hexagonal Sn3CuHf5 (space group P63/mcm) by PBE → volume 21 Å³/atom
β-GaSe (space group P63/mmc), shear strain of +1.12% between the [1-100] and [0001] directions by PBE+D3(BJ) (remark: without LO-TO splitting) → highest zone-center phonon frequency 303 cm-1; vs experimental value: unstrained GaSe (hexagonal layered (beta), P63/mmc): highest zone-centre phonon 306.4 cm⁻¹ (single crystal, Raman scattering)
B2 AuCd by r2SCAN → formation energy -0.2 eV/atom; vs experimental value: formation enthalpy -37.8 kJ/mol
hexagonal CdS (space group P63mc), biaxially strained by +1% in the (10-10) plane, cell otherwise fixed by HSE06 → calculated smallest direct gap 2.029 eV; vs experimental value: unstrained CdS (zincblende, F-43m): band gap 2.4 eV (300 K, direct)
orthorhombic ordered VSi0.75Ge0.25 (space group Pmmm) by PET-OMAD-S (machine-learned potential) → formation energy -0.3 eV/atom
monoclinic Sr3Ge2As4 (space group P21/c) by PBEsol → volume 27 Å³/atom; vs experimental value: volume 27.21 Å³/atom (diffraction)
Pd2InGe (space group Pmn21) by r2SCAN → density of states within about 0.2 eV of the Fermi level 0.305 states/eV per atom
orthorhombic SnZnPAs (space group I212121), -0.75% uniaxial strain parallel to [001] by SevenNet-l3i5 (machine-learned potential) → volume 25 Å³/atom